* KAg2PS4 (I-42m), at the r²SCAN equilibrium geometry: HSE06 with spin-orbit coupling calculated minimum direct band gap 2.80 eV
* β-cadmium tellurite, at the r²SCAN equilibrium geometry: hybrid DFT (HSE06) calculated minimum direct band gap 3.93 eV
* Rb2Cu2TiS4 (P4_2/mcm), at the r²SCAN equilibrium geometry: B3LYP calculated minimum direct band gap 3.37 eV
* Hg3Se2Br2 (C2/m), after r2SCAN+rVV10 structural relaxation: r²SCANh calculated minimum direct band gap 2.46 eV; vs expt.: band gap = 2.22 eV (direct)
* zinc-blende boron phosphide: SCAN calculated minimum direct band gap 3.81 eV; vs expt.: BP (F-43m): smallest direct gap = 4.25 eV (film, photo- and electroreflectance)
* praseodymium scandate (PrScO3) (Pnma), at the r²SCAN equilibrium geometry: G0W0@PBE (remark: 4f levels left out) calculated minimum direct band gap 6.65 eV; vs expt.: band gap = 4.74 eV
* CeWO4Cl (Pc): HSEsol calculated minimum direct band gap 2.61 eV
* Eu3In2P4 (Pnnm): HSE06+D3 calculated minimum direct band gap 0.23 eV; vs expt.: band gap = 0.5 eV (approximate, from ln rho = Eg/2kT fit over 130-300 K, resistivity vs temperature)
* rock-salt silver(I) fluoride: RPBE calculated minimum direct band gap 1.29 eV; vs expt.: smallest direct gap = 4.63 eV (single crystal, direct transition at zone centre)
* CsCu2I3 (Cmcm): hybrid DFT (HSE06) calculated minimum direct band gap 3.47 eV
* silver(I) tungstate (Ag2WO4) (Pnn2), at the r²SCAN equilibrium geometry: r²SCANh calculated minimum direct band gap 2.69 eV; vs expt.: optical gap = 3.22 eV (at an unstated temperature, on a commercial sample)
* double perovskite barium magnesium tungstate (Fm-3m): vdW-DF3-opt2 calculated minimum direct band gap 2.94 eV
* nickel orthoborate (Ni3(BO3)2) (Pnnm): BLYP calculated minimum direct band gap 1.08 eV
* Re2O7 (P212121): B3LYP (remark: it relaxed far from the starting structure) calculated minimum direct band gap 4.61 eV
* m-gallium telluride, after r2SCAN+rVV10 structural relaxation: CAM-B3LYP calculated minimum direct band gap 4.04 eV; vs expt.: band gap = 1.65 eV (room-temperature photoluminescence peak)
* cesium iodate (CsIO3) (R3m), at the r²SCAN equilibrium geometry: r²SCAN0 calculated minimum direct band gap 5.26 eV; vs expt.: band gap = 4.2 eV (powder)
* monoclinic Sr2CaWO6, at the r²SCAN equilibrium geometry: PBE0 calculated minimum direct band gap 5.46 eV; vs expt.: band gap = 3.6 eV (powder, diffuse reflectance)
* B1 lead selenide: HSE06, corrected for spin-orbit coupling calculated minimum direct band gap 0.20 eV; vs expt.: smallest direct gap = 0.29 eV (rocksalt, 300 K)
* Zn2GeO4 (R-3): B3LYP calculated minimum direct band gap 4.17 eV; vs expt.: band gap = 4.68 eV
* Sr2YbNbO6 (P21/c): r²SCANh calculated minimum direct band gap 3.57 eV
* cadmium telluromolybdate (CdMoTeO6) (P-42_1m): DFT-PBE calculated minimum direct band gap 3.31 eV; vs expt.: band gap = 3.59 eV (tetragonal)
* natrotantite (Na2Ta4O11): r²SCANh calculated minimum direct band gap 4.99 eV; vs expt.: smallest direct gap = 4.5 eV (powder, UV-vis diffuse reflectance)
* huanzalaite (magnesium tungstate), at the r²SCAN equilibrium geometry: r²SCANh calculated minimum direct band gap 4.70 eV; vs expt.: band gap = 4.95 eV (77 K, excitation threshold of thermally stimulated luminescence)
* BaTe4O9 (C2/c): r²SCAN0 calculated minimum direct band gap 5.54 eV